Computed values

Formula; Space group; Case; Functional; Remark; Result; observed
In5GaAl2As6Sb2; Pm; -; PET-MAD-S 1.6 (machine-learned potential); -; mean atomic volume 27.7 Å^3/atom; -
monoclinic Sr2HfRuO6; C2/m; +4.5% biaxial strain in the (001) plane; DFT (r2SCAN); -; mean atomic volume 13.5 Å^3/atom; -
monoclinic BaSnS2; P21/c; +1% uniaxial strain along [010]; r2SCAN+rVV10; -; mean atomic volume 29.0 Å^3/atom; unstrained BaSnS2 (P21/c): volume 28.57 Å³/atom (diffraction)
GeC; -; nanosheet, +1.6% uniaxial strain along a shortest lattice vector; DFT-PBEsol; -; lowest Γ-point phonon frequency excluding acoustic modes (imaginary reported as negative) 287.4 cm⁻¹; -
trigonal Ga3AlN4; P3m1; -; DFT-PBE; -; mean atomic volume 11.8 Å^3/atom; -
orthorhombic PbSi7; Amm2; -; DFT-PBEsol; -; lowest Γ-point phonon frequency excluding acoustic modes (imaginary reported as negative) 33.41 cm⁻¹; -
cubic ZnTiIr2; Fm-3m; -2.4% biaxial strain in the (111) plane, other dimensions held; PET-OMAD-S (machine-learned potential); -; lowest Γ-point phonon frequency excluding acoustic modes (imaginary reported as negative) 178.1 cm⁻¹; -
monoclinic SiO2; Cc; at 4 GPa; DFT-PBEsol; -; mean atomic volume 13.1 Å^3/atom; SiO2 (Cc) at ambient pressure: volume 14.74 Å³/atom (diffraction)
AlN; -; on the lattice of WN; hybrid DFT (HSE06); -; calculated smallest direct gap 2.640 eV; unstrained AlN (2H, P63mc): band gap 6.2 eV (direct)
orthorhombic CdBeSeTe; Pmm2; -; DFT (LDA); without LO-TO splitting; maximum zone-center phonon frequency (no LO-TO splitting) 471 cm⁻¹; -
rhombohedral SnSi4C5; R3m; -1% biaxial strain in the (0001) plane; PBE+D3; -; electron band mass 0.38 m₀; -
Zr2Si3C2Ge3; Imm2; -; DFT-PBE; -; calculated band-gap energy 0.00 eV; -
orthorhombic TiVO4; Pmn21; -; revTPSS; doubtful: it includes the strain energy of another functional's geometry; ΔHf -2.63 eV/atom; -
rhombohedral Pb6SnS7; R-3; -; rSCAN; -; calculated band-gap energy 0.31 eV; -
HfW3O8; C2/m; -; DFT-PBE; -; "ρ_calc 10.15 g/cm³; average nearest-neighbor distance ⟨dNN⟩ 1.998 Å; length of lattice vector a 9.974 Å; lattice parameter b 5.644 Å; lattice parameter c 4.990 Å; ∠(a, c) of the conventional cell 90.61 deg"; -
tausonite (SrTiO3); -; -4.5% biaxial strain in the (001) plane; rigid-ion Morse (force field); -; mean atomic volume 11.6 Å^3/atom; unstrained SrTiO3 (Pm-3m): volume 11.91 Å³/atom (diffraction)
orthorhombic Zn3SSe2; Cmc21; -1.5% biaxial strain in the (100) plane; DFT-PBEsol; -; "harmonic mean of the directional hole effective masses 0.339 m₀; strain energy per atom 4.008 meV per atom; mean in-plane stress (negative in compression) -1.768 GPa"; -
monoclinic GaAl2PAs2; Cm; -2.25% biaxial strain in the (001) plane; hybrid DFT (HSE06); -; calculated smallest direct gap 2.213 eV; -
orthorhombic SnTi2O6; C222; -; DFT-PBEsol; without LO-TO splitting; maximum zone-center phonon frequency (no LO-TO splitting) 956 cm⁻¹; -
trigonal Ga2AlAs3; P3m1; +2.4% biaxial strain in the (0001) plane; DFT-PBE; -; mean atomic volume 24.6 Å^3/atom; -
monoclinic Sn2Pb3Si3; Pm; -1.6% biaxial strain in the (001) plane; DFT-PBE; -; "largest Si–ligand distance in the first coordination shell 2.770 Å; lattice strain Δd/d0 of the (001) planes 1.598 %"; -
tetragonal Sr2ZrSnO6; I4/m; +1.5% biaxial strain in the (001) plane; DFT-PBEsol; -; mean atomic volume 13.8 Å^3/atom; -
BaSb2Te4; -; nanosheet; DFT (LDA); -; valence band maximum below the vacuum level 5.49 eV; -
monoclinic InNbS2Se2; Pm; -; rev-vdW-DF2; -; electronic density of states near the Fermi level (within about 0.2 eV) 0.207 states/eV per atom; -